First-principles data

| formula | symmetry | system | theory | remark | ionization potential [eV] | measured |
|---|---|---|---|---|---|---|
| O2 Sn1 | P3_221 | (0001) surface plane, film thickness 10.6 Å | DFT-PBE | - | 7.4 | O2 Sn1 (rutile, P42/mnm): ionisation energy = 8.5 eV |
| Ga1 In1 S1 Se1 | R3m | two-dimensional (2D) nanosheet, 1-layer | PBE+D3 | doubtful | 5.9 | - |
| orthorhombic MgSiN2 | Pna2_1 | (100) surface plane, film thickness 10.6 Å | PBE0@PBE | - | 6.1 | - |
| HgZnSSe | P3m1 | (11-20) surface, 4.0 Å film | RPBE | - | 5.7 | - |
| Cd1 S2 Se2 Zn3 | P3m1 | (11-20) surface plane, film thickness 4.0 Å | DFT-PBE | - | 6.0 | - |
| Ni1 O4 Pt1 | C2/m | two-dimensional (2D) nanosheet, 2L | PBE+D3(BJ) | - | 7.3 | - |
| Cl6 Cs2 Ge1 | - | film, in (111) orientation,, thickness ≈ 11 Å, Li substituted for the outermost Cs | DFT-PBEsol | - | 7.7 | - |
| K1 La2 Rb1 Te4 | C2/m | (010) surface plane, film thickness 7.1 Å | DFT-PBE | - | 4.1 | - |
| Br1 H1 Sr1 | P4/nmm | (100) surface plane, film thickness 12.5 Å | HSE06@PBE | - | 5.9 | - |
| O2 Ti1 | P3_221 | (10-11) surface plane, film thickness 7.8 Å | vdW-DF-cx | - | 8.0 | O2 Ti1 (phase not stated): ionisation energy = 7.3 eV |
| Sn2GeSeTe2 | P3m1 | (11-20) surface, 8.7 Å film | DFT-PBE | - | 4.7 | - |
| As2 In3 N1 | P3m1 | (11-20) surface plane, film thickness 6.0 Å | r²SCAN+D3(BJ) | - | 5.1 | - |